First-principles data

Formula; Symmetry; experimental value; Theory; Result
Sr₂SiS₄; P2₁, No. 4; Sr2SiS4 (P21/m): optical gap 4.35 eV (roughly, the onset of absorption, at an unstated temperature, by diffuse reflectance, on a powder); HSE06; calculated band gap 3.93 eV
NaNi₃CoO₈; P-3m1, No. 164; -; r2SCAN+rVV10; "ρ_calc 4.88 g/cm³; energy above the convex hull of competing phases 1 meV atom⁻¹; cohesive energy per atom 4.55 eV/atom"
spinel MgCr₂O₄; -; ordered moment 2.2 μB (spinel, for Cr); r2SCAN; "site magnetic moment (max.) 2.41 μ_B; μ_0M 0.00 T; energy advantage of parallel spin alignment over the best alternative arrangement -38 meV per magnetic atom"
AgLaO2; R-3m; -; PBE; "ρ_calc 5.86 g/cm³; energy above the convex hull of competing phases -22 meV atom⁻¹; cohesive energy per atom 5.45 eV/atom"
W4ReSi3; I4/mcm; -; r2SCAN; formation energy per atom -0.14 eV/atom
TlCrS₂; R3m, No. 160; -; HSE06; calculated band gap 0.40 eV
Ta2Be3Al; P63/mmc; -; r2SCAN; "ρ_calc 9.21 g/cm³; energy above the convex hull of competing phases -10 meV atom⁻¹; cohesive energy per atom 5.47 eV/atom; N(E_F) 0.53 per eV per atom"
NaGaH4; Cmcm; -; HSE06; calculated band gap 2.50 eV
Sr₂LaInS₄; Cmmm, No. 65; -; HSE06; calculated direct band gap 2.29 eV
Bi₂Mn₂O₇; Fd-3m, No. 227; -; r2SCAN+U; average volume per atom 11.9 Å³/atom
Pb2ReO4F3; P1; -; r2SCAN+rVV10; formation energy per atom -2.11 eV/atom
ordered Br₀.₅Cl₀.₅O₂; P2₁, No. 4; -; HSE06+D3; magnetic moment 0.00 μB per atom
RbPbCl2F; Amm2; -; HSE06; average volume per atom 31.4 Å³/atom
LaInSe₂; Fm-3m, No. 225; -; HSEsol; calculated band gap 0.69 eV
NiIr₂; P4/mmm, No. 123; -; r2SCAN; "ρ_calc 18.85 g/cm³; cohesive energy per atom 6.26 eV/atom; N(E_F) 1.03 per eV per atom"
NbNCl; P2₁/m, No. 11; -; r2SCAN+rVV10; magnetic moment 0.00 μB per atom
NiAs-type CoS; P6₃/mmc, No. 194; -; r2SCAN; magnetic moment 0.00 μB per atom
ordered K₂.₅Na₀.₅P; Pmmn, No. 59; -; r2SCAN+rVV10; magnetic moment 0.00 μB per atom
V2Pb15S3; P-3m1; -; PBEsol; magnetic moment 0.00 μB per atom
PoTe₂; P-3m1, No. 164; -; HSE06; calculated band gap 0.71 eV
ScAlO3 perovskite; Pnma; -; HSE06; formation energy per atom -3.42 eV/atom
Rb3YCl6; Fm-3m; -; r2SCAN+rVV10; "ρ_calc 2.59 g/cm³; energy above the convex hull of competing phases 93 meV atom⁻¹; cohesive energy per atom 3.90 eV/atom"
BaSiH2; Pnma; -; HSE06; calculated direct band gap 0.37 eV
Ti₄CoNi₅Sn₄; I-42m, No. 121; -; PBEsol; "ρ_calc 7.98 g/cm³; N(E_F) 0.47 per eV per atom"